Formula, Symmetry, System, Method, Remark, Result, observed
CdSnO2, P21/m, -, r²SCAN+D3(BJ), -, theoretical electronic band gap 0.65 eV, -
W2SSe3, P3m1, ε_biax = -2.4% in the (0001) plane, rev-vdW-DF2, -, mean atomic volume 19.2 Å³/atom, -
Cu-In-Sn compound Cu6InSn, P4/mmm, -, GGA-PBE, -, mean density of states in a window of roughly ±0.2 eV centred on EF 0.305 states/eV per atom, -
high tridymite (SiO2), -, ε_biax = -1.6% in the (10-10) plane, r²SCAN, -, mean atomic volume 16.6 Å³/atom, unstrained SiO2 (P63/mmc): volume 15.23 Å³/atom (diffraction)
TaNb2MoCo8, R3m, -1% biaxial strain in the (0001) plane, MACE-MPA-0 (machine-learned potential), -, elastic strain energy 2.862 meV/atom; average of the two in-plane principal stresses (tension taken as positive) -3.667 GPa, -
ReSb4, P-1, -, GGA-PBEsol, -, mean atomic volume 26.0 Å³/atom, -
ReWS3Se, -, "two-dimensional crystal, same cell size and shape as NbWS3Se", GGA-PBEsol, doubtful, E_vac − EF 4.38 eV, -
Pd-Ni-Sn compound PdNi2Sn, Fm-3m, -, SCAN, doubtful: it includes the strain energy of another functional's geometry, ΔEf -0.17 eV/atom, -
TaVSe5 (tantalum vanadium selenide), Pm, -, GGA-PBE, doubtful: the gap is so narrow that the bands may be inverted, electron effective mass 1.39 mₑ, -
MnWO4, P2/c, -, r²SCAN, -, total magnetic moment per atom 0.00 μB/atom, -
AgInSe2, P4/nmm, +3% biaxial strain in the (001) plane, r²SCAN, -, mean density of states in a window of roughly ±0.2 eV centred on EF 0.298 states/eV per atom, -
SrFe2HfO6, R3, -, optB88-vdW, -, maximum site-projected spin moment 3.731 μ_B, -
HfTiV2N4, P2/m, -, GGA-PBE, doubtful: it includes the strain energy of another functional's geometry, ΔEf -1.27 eV/atom, -
InAlAsSb, R3m, -, r²SCAN, doubtful: it includes the strain energy of another functional's geometry, ΔEf -0.29 eV/atom, -
HfGeO4, P-4m2, -, r²SCAN+rVV10, -, theoretical direct band gap 1.656 eV, -
AlFeP2S6, -, two-dimensional crystal, GGA-PBEsol, -, EA 4.32 eV, -
Ta-Nb-Al compound Ta2NbAl9, Fmmm, +0.8% [001] uniaxial strain, GGA-PBE, -, mean atomic volume 16.1 Å³/atom, -
tetragonal PbTiO3, P4mm, -1.5% uniaxial strain along [110], GGA-PBE, -, elastic strain energy 1.654 meV/atom; uniaxial stress σ (positive in tension) -2.547 GPa, -
SnP3 (tin phosphide), R-3m, +3% [0001] uniaxial strain, GGA-PBE, -, a-axis length 7.415 Å; lattice constant c 11.09 Å; crystallographic density Dx 3.992 g/cm3; mean NN distance 2.350 Å; distance from tin to the closest atom in its first coordination shell 2.708 Å; distance from Sn to its farthest first-shell neighbor 3.016 Å, "unstrained SnP3 (R-3m): a = 7.378, c = 10.512 Å (diffraction), density 4.1 g/cm³ (273 K)"
Y2Fe17C (yttrium iron carbide), C2/m, -, GGA-PBE, -, mean atomic volume 13.0 Å³/atom, -
Na2BiNbO6 (sodium bismuth niobium oxide), R3, -, vdW-DF-C09, -, ΔEf -2.03 eV/atom, -
Fe-Co-Ni compound FeCoNi, I4mm, +2% biaxial (100) strain at constant perpendicular cell length, GGA-PBE, -, total magnetic moment per atom 1.68 μB/atom, "unstrained Fe0.333Co0.333Ni0.333 (alloy, Fm-3m): saturation moment per atom 1.702 μB (5 K, SQUID magnetometry)"
Zr2Ge2SO, P4mm, -, GGA-PBE, -, a-axis length 3.493 Å; lattice constant c 8.048 Å; crystallographic density Dx 6.354 g/cm3; mean NN distance 2.540 Å, -
antifluorite Na2S, -, -, GGA-PBEsol, -, crystallographic density Dx 1.882 g/cm3; mean NN distance 2.817 Å; a-axis length 6.506 Å; mean distance between the sodium site and the 4 closest atoms 2.817 Å, "density 1.856 g/cm³ (C1), a = 6.539 Å (antifluorite)"
HfZrS4 (hafnium zirconium sulfide), C2/m, "67% unlike-species pairs, C2/m ordering", r²SCAN+D3(BJ), -, crystallographic density Dx 4.909 g/cm3; mean NN distance 2.539 Å, -
HfZrSe4, P-3m1, -, PBE+D3(BJ), without LO-TO splitting, highest optical phonon frequency at Γ 259 cm^-1, -
Ge3Si, P-4m2, -3% biaxial strain in the (100) plane, LDA, -, elastic strain energy 22.87 meV/atom; average of the two in-plane principal stresses (tension taken as positive) -5.763 GPa, -
YbZrWO6, P4mm, -, r²SCAN, -, mean density of states in a window of roughly ±0.2 eV centred on EF 0.651 states/eV per atom, -
Ta9Co2S6 (tantalum cobalt sulfide), P-62m, ε_biax = +1.5% in the (0001) plane, SevenNet-0 (machine-learned potential), -, elastic strain energy 2.059 meV/atom; average of the two in-plane principal stresses (tension taken as positive) 1.221 GPa, -
CuPt-ordered In2AsSb, -, -, GGA-PBE, -, mean atomic volume 33.0 Å³/atom, -
Be-Ni-Zn-Al compound Be2NiZnAl2, Pm, -, GGA-PBE, -, distance from nickel to the closest atom in its first coordination shell 2.266 Å; distance from Ni to its farthest first-shell neighbor 2.671 Å, -
K2ZnZrS4 (potassium zinc zirconium sulfide), F-43m, -, HSE06@PBE, -, theoretical direct band gap 2.527 eV, -